Computed values

Compound & Space group & Case & Theory & Remark & Result & experiment \\
\hline
Nb$_4$Rh$_4$Sn$_3$Sb (niobium rhodium tin antimonide) & P$\bar{4}$3m & -0.5% isotropic strain within the (111) plane & HSE03 & - & calculated energy gap 0.00 eV & - \\
CaIrAl$_4$Si$_2$ (calcium iridium aluminum silicide) & P4/mmm & - & DFT (PBEsol) & - & formation energy from the elements -0.54 eV/atom & - \\
Sc3Pd2Au & P4/mmm & - & hybrid DFT (HSE06) & - & average volume per atom 18.5 Å^3/atom & - \\
V$_3$Ti$_3$C$_2$N$_4$ & P3m1 & - & DFT (r2SCAN) & - & calculated energy gap 0.00 eV & - \\
Ir-Pt-Al compound Ir$_3$PtAl$_4$ & Pmmm & - & HSE12s & - & average volume per atom 13.5 Å^3/atom & - \\
ZnCd$_5$SSe$_5$ & R3 & -0.5% isotropic strain within the (0001) plane & r²SCAN+rVV10 & - & average volume per atom 26.6 Å^3/atom & - \\
Ti-Ir compound TiIr$_2$ & Cmmm & - & RPA@r²SCAN & - & formation energy from the elements -0.79 eV/atom & - \\
ScAgSiSn & Pmmm & - & hybrid DFT (HSE06) & - & D(E) averaged from about 0.2 eV below to about 0.2 eV above E$_F$ 0.387 states/eV per atom; average v$_F$ 7.310 10⁵ m/s; Voigt–Reuss–Hill shear modulus 29.61 GPa; VRH Young's modulus 79.65 GPa; Poisson's ratio (Hill) 0.345; longitudinal wave speed c$_L$ in a polycrystal 4.396 km s⁻¹ & - \\
TiMoC (titanium molybdenum carbide) & R$\bar{3}$m & - & SG4 & - & formation energy from the elements -0.48 eV/atom & - \\
Cr3Si-type Nb$_3$Si & - & - & DFT (PBEsol) & - & average volume per atom 16.2 Å^3/atom & Nb3Si (Pm-3m): volume = 18.79 Å³/atom (diffraction) \\
SrPdO3 & C2/m & - & r²SCAN+D3(BJ)-ATM & doubtful & electron band mass 1.40 m0 & - \\
TiWS$_2$Se$_2$ & R3m & with the lattice vectors of WSnS$_2$Se$_2$ & r²SCAN+rVV10 & - & lowest q = 0 optical phonon frequency ν$_{opt}$ (minus sign if imaginary) 21.00 cm^-1 & - \\
SrAg2S2 & I41/amd & -1% uniaxial strain along [110] & hybrid DFT (HSE06) & - & lowest q = 0 optical phonon frequency ν$_{opt}$ (minus sign if imaginary) 19.67 cm^-1 & - \\
Al$_5$AsSb$_4$ & R3m & - & DFT (LDA) & - & average volume per atom 27.5 Å^3/atom & - \\
YScIn$_2$N$_4$ (yttrium scandium indium nitride) & I$\bar{4}$m2 & +3% isotropic strain within the (001) plane & DFT (PBEsol) & - & energy relative to the unstrained structure 17.36 meV/atom; avg. in-plane stress (+ = tension) 6.861 GPa & - \\
InRhTe$_2$ (indium rhodium telluride) & R$\bar{3}$m & with the lattice vectors of AuRhTe$_2$ & DFT (r2SCAN) & - & calculated energy gap 0.00 eV & - \\